DFT results

With GGA-PBEsol, we obtain for B2 AlRu [Pm-3m, no. 221] (-1% axial strain in the [111] direction) a unit-cell parameter a of 2.971 angstrom, a density of 8.109 g/cm3, a nearest-neighbor distance averaged over all atoms of 2.552 angstrom, a shortest bond length from Ru to its first coordination sphere of 2.552 angstrom, a maximum distance from Ru to its first-shell neighbors of 2.580 angstrom and a ⟨ε_⊥⟩ of 0.239 %. As measured, unstrained AlRu (Pm-3m) has a = 2.992 Å (quoted from Fleischer et al.). As measured, unstrained AlRu (CsCl type (B2), Pm-3m) has a density of 7.87 g/cm³ (theoretical density).
With GGA-PBEsol, we obtain for GaAl4Sb5 [Imm2, no. 44] a unit-cell parameter a of 4.360 angstrom, a lattice parameter b of 21.77 angstrom, a unit-cell parameter c of 6.151 angstrom, a density of 4.473 g/cm3, a nearest-neighbor distance averaged over all atoms of 2.662 angstrom and a shortest bond length from Ga to its first coordination sphere of 2.651 angstrom.
Calculations on ScMo2Cr [P2/m, no. 10] (biaxial ε_∥ = +1%, (100) plane) with GGA-PBEsol yield a unit-cell parameter a of 2.719 angstrom, a lattice parameter b of 4.351 angstrom, a unit-cell parameter c of 5.267 angstrom, a density of 7.819 g/cm3, a nearest-neighbor distance averaged over all atoms of 2.661 angstrom and a shortest bond length from Cr to its first coordination sphere of 2.642 angstrom.
With GGA-PBEsol, we obtain for ScPb2NbO6 [Amm2] (-1% biaxial strain in the (001) plane) a unit-cell parameter a of 7.953 angstrom, a lattice parameter b of 5.736 angstrom, a unit-cell parameter c of 5.943 angstrom, a density of 7.941 g/cm3, a nearest-neighbor distance averaged over all atoms of 2.028 angstrom and a maximum distance from Pb to its first-shell neighbors of 2.445 angstrom.
Calculations on Ge3SiO8 [C2, no. 5] (+1% axial strain in the [100] direction) with GGA-PBE yield a unit-cell parameter a of 7.276 angstrom, a lattice parameter b of 7.179 angstrom, a unit-cell parameter c of 7.192 angstrom, a density of 3.306 g/cm3, a nearest-neighbor distance averaged over all atoms of 1.709 angstrom and a shortest bond length from O to its first coordination sphere of 1.635 angstrom.
With LDA, we obtain for TmAgGe [P-62m, no. 189] (biaxial ε_∥ = -1.5%, (0001) plane) a unit-cell parameter a of 6.800 angstrom, a unit-cell parameter c of 4.246 angstrom, a density of 10.24 g/cm3, a nearest-neighbor distance averaged over all atoms of 2.720 angstrom, a shortest bond length from Ge to its first coordination sphere of 2.624 angstrom and a maximum distance from Ge to its first-shell neighbors of 2.936 angstrom. In experiments on unstrained TmAgGe (P-62m), a = 7.056, c = 4.145 Å (powder X-ray diffraction at room temperature).
With GGA-PBE, we obtain for LaFe6Co6B6 [R-3m, no. 166] a unit-cell parameter a of 9.490 angstrom and a unit-cell parameter c of 7.467 angstrom.
Calculations on Sn2CO6 [C222, no. 21] with GGA-PBEsol yield a unit-cell parameter a of 5.392 angstrom, a lattice parameter b of 9.055 angstrom, a unit-cell parameter c of 6.042 angstrom, a density of 3.889 g/cm3 and a nearest-neighbor distance averaged over all atoms of 1.630 angstrom.